Calculated properties

| Compound | Space group | Case | experiment | Theory | Remark | Result |
|---|---|---|---|---|---|---|
| Pb4Te3Se | Pm-3m | - | - | MACE-MPA-0 (machine-learned potential) | - | enthalpy of formation -0.44 eV atom⁻¹ |
| Ge3Si3N8 | R3 | - | - | RPBE | doubtful: it includes the strain energy of another functional's geometry | enthalpy of formation -0.30 eV atom⁻¹ |
| Al5Ni4Co | P4/mmm | under uniaxial strain of +0.5% in the [100] direction | - | EAM (force field) | - | V/N 11.4 Å³ per atom |
| Ta3GeO8 | I-42m | - | - | DFT (PBE) | doubtful | DOS within ~0.4 eV of E_F 0.331 states/eV per atom |
| AlInZn3O6 | R3m | (0001)-plane biaxial strain: +1% | - | DFT (r2SCAN) | - | out-of-plane strain normal to (0001) -0.837 % |
| AlGaCu | Fmmm | - | - | DFT (LDA) | without LO-TO splitting | maximum zone-center phonon frequency (no LO-TO splitting) 305 cm^-1 |
| In3GaSe4 | I422 | at 0.5 GPa | - | GLLB-SC | - | theoretical lowest direct band-gap energy E_dir 0.514 eV |
| ZnPbTe2 | R-3m | - | - | MACE-MPA-0 (machine-learned potential) | - | K_0 45 GPa |
| NbYO4 | P-4m2 | - | - | DFT (LDA) | - | hole eff. mass (directional harmonic avg.) 1.388 m_0 |
| Nb2CN | Pmm2 | +2% biaxial strain in the (100) plane | - | SevenNet-l3i5 (machine-learned potential) | - | lowest zone-centre optic mode frequency (negative when imaginary) 139.6 cm^-1 |
| RuCo2Si6 | P-3m1 | - | - | DFT (LDA) | - | theoretical band gap 0.00 eV |
| wurtzite ZnS | P63mc | - | C33 = 138 GPa (single crystal, ultrasonic), C44 = 28.6 GPa, Poisson's ratio = 0.31 (single crystal); ZnS (F-43m): transverse speed of sound = 2.78 km/s (from the shear modulus and density); ZnS (phase not stated): longitudinal speed of sound = 5.51 km/s, Debye temperature = 315 K | DFT (PBEsol) | - | elastic tensor component C33 149.0 GPa; elastic tensor component C44 28.21 GPa; Poisson's ratio (Hill) 0.311; polycrystalline longitudinal sound velocity 5.413 km s⁻¹; transverse sound velocity v_t of the polycrystalline aggregate 2.833 km s⁻¹; Debye temperature from elastic wave velocities 351.9 K |